{"compound": "LaCdAsO", "space_group": "P4/nmm", "method": "r2SCAN+rVV10", "magnetic moment per atom [μB/atom]": 0.00}
{"compound": "orthorhombic VMn2SiB4", "space_group": "Pmmm, no. 47", "method": "DFT-PBE", "magnetic moment per atom [μB/atom]": 0.24}
{"compound": "orthorhombic LuFeCo", "space_group": "Imma, no. 74", "method": "DFT-PBE", "magnetic moment per atom [μB/atom]": 0.97}
{"compound": "tetragonal Li4CrMn2P3", "space_group": "P4/nmm, no. 129", "method": "DFT-r2SCAN", "magnetic moment per atom [μB/atom]": 0.00}
{"compound": "ScCu2Al", "space_group": "Fm-3m", "method": "DFT-PBE", "magnetic moment per atom [μB/atom]": 0.00}
{"compound": "orthorhombic HfFeCo", "space_group": "Imma, no. 74", "method": "DFT-r2SCAN", "magnetic moment per atom [μB/atom]": 0.97}
{"compound": "tetragonal K10Pd5Cl24", "space_group": "P4/mmm, no. 123", "method": "HSEsol", "magnetic moment per atom [μB/atom]": 0.00}
{"compound": "Cs2AgFe2O3", "space_group": "P63/m", "method": "DFT-r2SCAN", "magnetic moment per atom [μB/atom]": 0.00}
{"compound": "tetragonal CrAlSi", "space_group": "P4/mmm, no. 123", "method": "DFT-r2SCAN", "magnetic moment per atom [μB/atom]": 0.00}
{"compound": "hexagonal barium platinate", "space_group": "P63/mmc, no. 194", "method": "DFT-HSE06", "magnetic moment per atom [μB/atom]": 0.00}
{"compound": "triclinic gadolinium borate", "space_group": "P-1, no. 2", "method": "DFT-r2SCAN", "magnetic moment per atom [μB/atom]": 0.00, "experiment": "GdBO3 (C2/c): saturation moment per atom = 1.32 μB (powder, 2 K, magnetisation saturated in 9 T)"}
{"compound": "tetragonal Li2SrAs2", "space_group": "I4/mmm, no. 139", "method": "DFT-r2SCAN", "magnetic moment per atom [μB/atom]": 0.00}
{"compound": "trigonal ScTi3Fe8", "space_group": "P3m1, no. 156", "method": "DFT-r2SCAN", "magnetic moment per atom [μB/atom]": 1.16}
{"compound": "orthorhombic Nb2MoB2", "space_group": "Cmmm, no. 65", "method": "DFT-PBE", "magnetic moment per atom [μB/atom]": 0.00}
{"compound": "tetragonal thallium tetrachloroaurate", "space_group": "I4/mcm, no. 140", "method": "r2SCAN+rVV10", "magnetic moment per atom [μB/atom]": 0.00}
{"compound": "triclinic yttrium metaborate", "space_group": "P1, no. 1", "method": "DFT-r2SCAN", "magnetic moment per atom [μB/atom]": 0.00}
{"compound": "Ni2Ta6C3S6", "space_group": "P-3m1", "method": "r2SCAN+rVV10", "magnetic moment per atom [μB/atom]": 0.00}
{"compound": "Ti2Cd5Zn2B2", "space_group": "P-6m2", "method": "DFT-r2SCAN", "magnetic moment per atom [μB/atom]": 0.00}
{"compound": "tetragonal Mg2CdSb2", "space_group": "P-4m2, no. 115", "method": "DFT-r2SCAN", "magnetic moment per atom [μB/atom]": 0.00}
{"compound": "Sc4N2S3", "space_group": "C2/m", "method": "r2SCAN+rVV10", "magnetic moment per atom [μB/atom]": 0.00}
{"compound": "rhombohedral GdMg7", "space_group": "R-3m, no. 166", "method": "DFT-PBE", "magnetic moment per atom [μB/atom]": 0.00}
{"compound": "hexagonal Ta5B3C", "space_group": "P63/mcm, no. 193", "method": "DFT-r2SCAN", "magnetic moment per atom [μB/atom]": 0.00}
{"compound": "cubic ZnBeS2", "space_group": "F-43m, no. 216", "method": "DFT-r2SCAN", "magnetic moment per atom [μB/atom]": 0.00}
{"compound": "hexagonal gallium nitride", "method": "r2SCANh", "magnetic moment per atom [μB/atom]": 0.00}